Simulation summary

PBEsol predicts that LiAg2Sc3O6 (space group No. 12) has a computed energy band gap of 2.72 eV.
r2SCAN+D3(BJ) predicts that Cu3PO4 (space group No. 164) has a computed energy band gap of 0.67 eV.
Experimentally, HfO2 (P21/c) has a band gap of 5.9 eV. LDA gives anatase HfO2 (space group No. 141) a computed energy band gap of 4.36 eV.
HSE03 gives V5Zn (space group No. 65) a computed energy band gap of 0.00 eV.
Measurements on ScVO4 (I41/amd) at ambient pressure find an optical gap of 3.49 eV (77 K, lowest band of the luminescence excitation spectrum). HISS predicts that zircon ScVO4 (at p = 8 GPa) has a computed energy band gap of 5.12 eV.
LDA gives La2SnTe (space group No. 166) a computed energy band gap of 0.00 eV.
When GaP0.6As0.4 (alloy, F-43m) is measured, the band gap is 2.1 eV (300 K). PBE0 gives ordered GaP0.6As0.4 (space group No. 119) a computed energy band gap of 2.69 eV.
vdW-DF-cx gives Mo3Cu2Al (space group No. 123) a computed energy band gap of 0.00 eV.
GLLB-SC gives ordered Sc0.25Al0.75N (space group No. 156) a computed energy band gap of 5.30 eV.
r2SCAN predicts that Y3SeS2F3 (space group No. 155) has a computed energy band gap of 2.11 eV.
HSE06 predicts that Mg2Hg2S2SeTe (space group Cm) has a computed energy band gap of 0.91 eV.
SOGGA predicts that SnCuGe (space group No. 216) has a computed energy band gap of 0.00 eV.
Experiment gives GaP0.5As0.5 (alloy, F-43m) a band gap of 2.0 eV (300 K). HSE06 gives ordered GaP0.5As0.5 (space group No. 156) a computed energy band gap of 1.59 eV.
LDA gives CuSc3N2S2 (space group P-4m2) a computed energy band gap of 1.06 eV.
HSE06 gives RbO2F2 (space group No. 12) a computed energy band gap of 0.00 eV.
HSE06 predicts that antifluorite Mg2C has a computed energy band gap of 1.40 eV.